- 3R-MoSSe: DFT-LDA calculated Eg 0.60 eV [experiment: MoSSe (P3m1): band gap 1.96 eV (film, 1 layer, 13 K, scanning tunnelling spectroscopy)]
- LuAlO3 (P63/mmc): HSE06@PBE calculated Eg 5.50 eV